formula  space group  case  expt.  theory  remark  E_vac − E_CBM [eV]
rock-salt PbSe  Fm-3m  (001) surface, 15.2 Å film  PbSe (Fm-3m): electron affinity 4.2 eV  HSE06@PBE  -  3.7
BiSbSe3  R3m  sheet, 1 layer  -  PBE+D3(BJ)  doubtful  4.9
rutile (O2Ti)  -  (110) surface, 9.6 Å film  O2Ti (rutile, P42/mnm): electron affinity 4 eV (single crystal, derived from Au barrier height, assuming effective mass 9 m0, Au Schottky barrier)  DFT (LDA)  -  6.3
AlB2P3  P3m1  (11-20) surface, 8.5 Å film  -  MS2  -  4.6
MoO2  Fd-3m  (001) surface, 8.1 Å film  -  DFT-PBEsol  -  4.3
GaP  -  (110) surface, 5.8 Å film  electron affinity 3.74 eV ((110) face, photoemission ionisation energy less the band gap)  HSE06@PBE  -  4.7
ZnSnAsP  Cc  (010) surface, 4.1 Å film  -  DFT (r2SCAN)  -  4.2
SSeW  -  neutral selenium vacancy (VSe) (site 3 of 3) in a sheet, 27-atom cell  -  DFT-PBE  doubtful  4.4
IIn  Cmcm  nanosheet, 3 layers  -  DFT-PBE  -  3.1
Bi2MnTe4  R-3m  nanosheet, 2 layers  -  revTPSS  -  4.0
Al2AsGa2Sb3  R3m  (11-20) surface, 6.5 Å film  -  DFT-PBE  -  4.7
BSb  -  (110)-oriented slab, about 8 Å thick, with P for the outermost Sb  -  DFT (LDA)  -  5.1